[DFT (PBEsol)] CsCl-type CsBr (Pm-3m), +2.4% biaxial strain in the (110) plane (remark: without LO-TO splitting): highest optical phonon frequency at Γ = 71 1/cm; vs expt.: unstrained CsBr (Pm-3m): highest zone-centre phonon = 76.39 cm⁻¹ (measured phonon dispersion)
[DFT-LDA] Mn3 Ni4 Pd1 (No. 65) (remark: doubtful): average DOS within approximately ±0.2 eV of the Fermi level = 0.873 states/eV per atom, DOS spin polarization near EF = 27.96 %